Computed values

Task: estimate the DFT-PBEsol result for Au₂CoNiSn₈ (Cmmm, no. 65).
Answer: mean atomic volume 22 Å³/atom

Task: estimate the MACE-MPA-0 (machine-learned potential) result for CoIMgP (Pmm2, no. 25).
Answer: mean atomic volume 25 Å³/atom

Task: estimate the DFT-r2SCAN result for Cd₃SSe₃TeZn₂ (Cm, no. 8).
Answer: mean atomic volume 27 Å³/atom

Measurements on NiSe2 (Pa-3) find a volume of 17.65 Å³/atom (diffraction).
Q: What does DFT-PBEsol give for nickel diselenide (C2/m, no. 12)?
A: The mean atomic volume is 17 Å³/atom.

Q: What does MACE-MPA-0 (machine-learned potential) give for Au₂KP (I-42d, no. 122) (-0.75% (001) biaxial strain) (remark: doubtful)?
A: The mean atomic volume is 31 Å³/atom.

Q: What does DFT-PBEsol give for Au₂PRbSe₄ (I222, no. 23) (+0.75% (001) biaxial strain)?
A: The mean atomic volume is 28 Å³/atom.

Q: What does rev-vdW-DF2 give for BiGe₂Sc₃Te₈ (Pm, no. 6)?
A: The mean atomic volume is 30 Å³/atom.

Task: estimate the MACE-MPA-0 (machine-learned potential) result for Cd₅FeY (P4/mmm, no. 123) (+0.8% (110) biaxial strain) (remark: not the ground state).
Answer: mean atomic volume 23 Å³/atom

Q: What does MS-PBEl give for Ir3Al (I4/mcm) (at 15 GPa)?
A: The mean atomic volume is 13 Å³/atom.

Task: estimate the PET-OMAD-S (machine-learned potential) result for ordered TaSi₀.₅Ge₀.₅ (Pmmm, no. 47).
Answer: mean atomic volume 16 Å³/atom

Q: What does DFT (LDA) give for F₆NS₂Sb (C2/m, no. 12) (at 4 GPa)?
A: The mean atomic volume is 13 Å³/atom.

Experiment gives YTaO4 (P2/c) a volume of 12.25 Å³/atom (diffraction).
Q: What does SevenNet-0+D3(BJ) (machine-learned potential) give for M'-YTaO4 (P2/c)?
A: The mean atomic volume is 12 Å³/atom.

Task: estimate the DFT-PBEsol result for Ni₄PtRh₅ (P3m1, no. 156) (-1.2% strain applied along the [0001] axis).
Answer: mean atomic volume 13 Å³/atom

Q: What does DFT-PBEsol give for IrPd₃Si₄Zr₂ (P-4m2, no. 115)?
A: The mean atomic volume is 16 Å³/atom.

Q: What does PET-OMat-S (machine-learned potential) give for AsAuSr (P-6m2, no. 187) (+1.6% (0001) biaxial strain)?
A: The mean atomic volume is 26 Å³/atom.

Task: estimate the r2SCAN+D3(BJ) result for ClI₃Zr (P6₃mc, no. 186) (remark: doubtful: two programs disagree under rev-vdW-DF2).
Answer: mean atomic volume 45 Å³/atom